DFT results

PET-OMAD-S (machine-learned potential) gives CsLaS2 (R-3m) a cell volume per atom of 31 Å^3/atom.
PET-MAD-S 1.6 (machine-learned potential) gives Zn6S2Te3Se (P1, triclinic) a cell volume per atom of 24 Å^3/atom.
r²SCAN gives InGa3P2Sb2 (P-4m2, tetragonal) a cell volume per atom of 26 Å^3/atom.
PET-OMat-S+D3(BJ) (machine-learned potential) gives Rb5CuSb2 (R-3m, rhombohedral) a cell volume per atom of 39 Å^3/atom.
PET-OMat-S (machine-learned potential) predicts that Ta3Rh (Pm-3n, cubic) has a cell volume per atom of 17 Å^3/atom.
PBEsol predicts that CuZnAs (F-43m, cubic) has a cell volume per atom of 16 Å^3/atom.
r²SCAN predicts that Hf2WPb (P4/mmm, tetragonal) has a cell volume per atom of 20 Å^3/atom.
PBEsol gives Sc4Cu2ZnAl (R-3m, rhombohedral) a cell volume per atom of 18 Å^3/atom.
PBEsol gives RhCo (P4/mmm, tetragonal) a cell volume per atom of 12 Å^3/atom.
In experiments on Tl2HfSe3 (P21/m), the volume is 27.78 Å³/atom (296 K, diffraction). PET-MAD-S 1.6 (machine-learned potential) predicts that Tl2HfSe3 (P2_1/m, monoclinic) has a cell volume per atom of 29 Å^3/atom.
PET-MAD-S 1.6 (machine-learned potential) gives GaAg3 (Pm-3m) a cell volume per atom of 17 Å^3/atom.
HSE06 predicts that Pd2Co8Ni (C2/m) (remark: doubtful: the cell isn't fully relaxed) has a cell volume per atom of 13 Å^3/atom.
LDA gives LiCdInSe3 (P1) a cell volume per atom of 26 Å^3/atom.
PBEsol gives Ca2GaAl2 (C2/m, monoclinic) a cell volume per atom of 24 Å^3/atom.
PBEsol gives Sr2Au2Sn (C2/m, monoclinic) a cell volume per atom of 27 Å^3/atom.
r²SCAN gives Ti5In6 (Immm) a cell volume per atom of 20 Å^3/atom.
HSE06 gives SrAl2Ge2O8 (P-3, trigonal) a cell volume per atom of 15 Å^3/atom.
PBEsol gives Sc5SiSe3S (Cm, monoclinic) a cell volume per atom of 19 Å^3/atom.
r²SCAN gives TaNiB (Cmcm, orthorhombic) a cell volume per atom of 11 Å^3/atom.
PET-MAD-S 1.6 (machine-learned potential) gives CsRb2LaF6 (C2/m, monoclinic) a cell volume per atom of 24 Å^3/atom.
SevenNet-l3i5 (machine-learned potential) gives AlGaSb2O8 (P2, monoclinic) a cell volume per atom of 11 Å^3/atom.
r²SCAN predicts that Pd2AgSn (Fm-3m, cubic) has a cell volume per atom of 17 Å^3/atom.
r²SCAN predicts that In12SeS3 (R-3m, rhombohedral) has a cell volume per atom of 26 Å^3/atom.
HSE06 gives Cs2K2CdAsP (R3m, rhombohedral) a cell volume per atom of 43 Å^3/atom.